Crystal; Symmetry; System; Functional; Formation energy [eV/atom]; observed
Ba2Al6S11; P1; -; HSEsol; -1.52; -
LuHfNbO6; C2/c; -; PBE; -3.13; -
Sc3Pd2Pt4Ga3; P-3m1; no spin; PBE; -0.94; -
Mg2FeH4; Cmcm; -; r2SCAN+rVV10; -0.22; -
Zr2Co2BeSi; Pmc2_1; -; r2SCAN; -0.53; -
TcP4; P-1; -; r2SCAN; -0.48; -
GeS2; I-42d; -; PBE; -0.32; GeS2 (P21/c): formation enthalpy = -125 kJ/mol, or -0.431 eV per atom (at 298 K, by fluorine bomb calorimetry)
Rb3CoCl5; P222_1; -; r2SCAN+U+rVV10; -1.82; -
ZrPt4; I4/m; -; PBE; -0.72; -
ThI2Cl2; Imma; -; r2SCAN+rVV10; -1.98; -
Y2Bi4Se9; C2/m; -; r2SCAN+rVV10; -1.00; -
ZrRh3; P63/mmc; -; r2SCAN; -0.71; -
TlGaSe2; I4/mcm; -; r2SCAN+rVV10; -0.68; -
Na3TlCl4; Pm-3m; -; r2SCAN+rVV10; -1.82; -
Ta4ReSi3; I4/mcm; -; r2SCAN; -0.57; -
rosiaite-type SrSb2O6; -; -; r2SCAN; -2.08; -